1. Ga3Al2P4As (space group R3m), (11-20)-oriented surface, film 5.9 angstroms in thickness: GGA-PBE E_vac − E_VBM 5.5 eV
2. silicon (space group C2/m), (001)-oriented surface, hydrogen-terminated film, 17.4 Å thick: GGA-PBEsol E_vac − E_VBM 4.7 eV
3. M'-YTaO4 (space group P2/c), (010) surface, 5.4 Å film: GGA-PBEsol E_vac − E_VBM 7.7 eV
4. ZrSi3O8 (space group Cmmm), (010)-oriented surface, film 9.5 angstroms in thickness: HSE06@PBE E_vac − E_VBM 8.0 eV
5. rutile germanium dioxide, (100)-oriented surface, film 11.0 angstroms in thickness: PBE+D3(BJ) E_vac − E_VBM 8.5 eV
6. KMgAs (space group P6_3mc), (11-20)-oriented surface, film 4.5 angstroms in thickness: revTPSS E_vac − E_VBM 3.0 eV
7. InGaSe2 (space group P3m1), two-dimensional (2D) nanosheet, thickness 1 layer: r2SCAN meta-GGA (remark: doubtful) E_vac − E_VBM 6.1 eV
8. beta-GaAlO3 (space group C2/m), (100) surface, 11.8 Å film: GGA-PBE E_vac − E_VBM 6.8 eV
9. SnS2 (space group Fd-3m), (001) surface, 10.4 Å film: GGA-PBEsol E_vac − E_VBM 6.0 eV [expt.: SnS2 (2H polytype, hexagonal layered, P-3m1): ionisation energy = 6.44 eV (single crystal, (001) face, 300 K, XPS valence band and secondary electron cut-off)]
10. MgH4ZnO4, neutral vacancy on the O sublattice (V_{O}) (3-fold site) in a sheet, periodic cell with 20 atoms: DFT-LDA (remark: doubtful) E_vac − E_VBM 3.9 eV
11. 1T-SnSSe, two-dimensional (2D) nanosheet, thickness 1 layer: PBE+D3 (remark: doubtful) E_vac − E_VBM 6.0 eV
12. LaBiO2I2, sheet: GGA-PBE (remark: doubtful) E_vac − E_VBM 6.4 eV
13. K2Be2AsP (space group P-6m2), (11-20)-oriented surface, film 7.6 angstroms in thickness: GGA-PBEsol E_vac − E_VBM 3.8 eV
14. Sn2CGe (space group R3m), (11-20) surface, 3.9 Å film: GGA-PBEsol E_vac − E_VBM 4.6 eV
15. LaCuOSe (space group P4/nmm), (100) surface, 6.1 Å film: rVV10 E_vac − E_VBM 3.5 eV
16. rocksalt lithium bromide, (001)-oriented surface, film 16.5 angstroms in thickness: GGA-PBE E_vac − E_VBM 6.6 eV